Simulation summary

formula  symmetry  system  theory  remark  computed energy band gap [eV]  experiment
CdO4Sn3  P4mm  using the MgSn3O4 cell parameters  HSE06@PBE  -  0.6  -
N2OZr2  I4/mmm  -  hybrid DFT (HSE06)  -  2.7  -
Na3NbSe2Te2  Fmm2  -  PBEsol+D3(BJ)  -  0.6  -
GaSF  Amm2  -  B3PW91  -  3.8  -
MgPbSe2  Pmmn  shear strain of +3% between the [010] and [100] directions  DFT (r2SCAN)  -  1.3  -
ordered GeSe0.25Te0.75  Pmc21  -  evGW0@r2SCAN  -  0.4  -
CFe2SnW  P4/mmm  -  hybrid DFT (HSE06)  -  0.0  -
stannite Cu2HgSiTe4  I-42m  P = 2 GPa  r2SCAN0  doubtful: the k-points may have missed a band edge, or a crossing of bands  1.7  -
LaSe2  Pma2  -  DFT (r2SCAN)  -  0.5  LaSe2 (P21/c): band gap 1.06 eV (film, optical transmission)
gray arsenic  R-3m  uniaxial strain ∥ [11-20]: +4.5%, transverse dimensions constant  HSE06+D3(BJ)  -  0.0  unstrained As (grey amorphous): band gap 1.2 eV (300 K)
Co2NiTa  I-4m2  shear strain of +4.5% between the [100] and [001] directions  hybrid DFT (HSE06)  -  0.0  -
Au2CdGeS4  I-42m  -  hybrid DFT (HSE06)  -  0.6  -
GePu  Pnma  (100) plane strained biaxially by +0.5%  HSE12  -  0.0  -
AsCF5N2OS2  P21/c  -  N12  -  3.0  -
ordered Zn0.5Cd0.5Sn2O3  Pm  P = 2.5 GPa  hybrid DFT (HSE06)  -  0.7  -
AgFeS2 (silver iron sulfide)  I-4  -  evGW@r2SCAN  -  2.5  AgFeS2 (I-42d): band gap 0.88 eV (nanostructure, optical measurements on nanowire ensembles)
AgCl6RhTl2  Fm-3m  -  DFT (r2SCAN)  -  1.0  -
ordered Ga0.75Al0.25Te0.25Se0.75  P3m1  P = 3 GPa  rev-vdW-DF2  -  0.4  -
Pd6AuCu2Sn3  Pmmm  -  hybrid DFT (HSE06)  -  0.0  -
ordered Al0.25Ga0.75Sb0.5As0.5  R3m  -  ωB97X  -  4.9  -
Cs2AuBi  Cmcm  +3% biaxial strain in the (001) plane, other dimensions held  DD-RSH-CAM  -  1.3  -
ordered Cd0.5Hg0.5VO3  P1  P1 atomic arrangement with 50% mixed pairs  hybrid DFT (HSE06)  -  2.7  -
Br3RbV  P63/mmc  under uniaxial strain of -0.75% in the [1-100] direction  DFT (PBEsol)  -  0.2  -
cubic double perovskite strontium zinc tungstate  -  -  PBE0@PBE  -  5.5  -
Fe3MgO4  Pm-3m  parallel (FM) spin order  DFT (r2SCAN)  -  0.0  -
hexagonal lanthanum oxide  -  shear strain of +1.2% between the [0001] and [1-100] directions  DD-PBE0  -  5.7  unstrained La2O3 (P-3m1): band gap 5.5 eV (optical edge)
AuCa2MgN  P4/mmm  using the Ca2MgZnN cell parameters  hybrid DFT (HSE06)  -  0.0  -
ZrAl6  C2/m  on the lattice of TiAl6  DFT (r2SCAN)  -  0.0  -
MnP-type iridium monosilicide  -  under uniaxial strain of +1.5% in the [010] direction  hybrid DFT (HSE06)  -  0.0  -
SnInBiTe4  -  sheet, +1% uniaxial strain along a shortest lattice vector  HSEsol  -  0.7  -
C3Nb2Ti2  C2/m  -  DFT (r2SCAN)  -  0.0  -
BiScZr  I4/mmm  -  vdW-DF2  -  0.0  -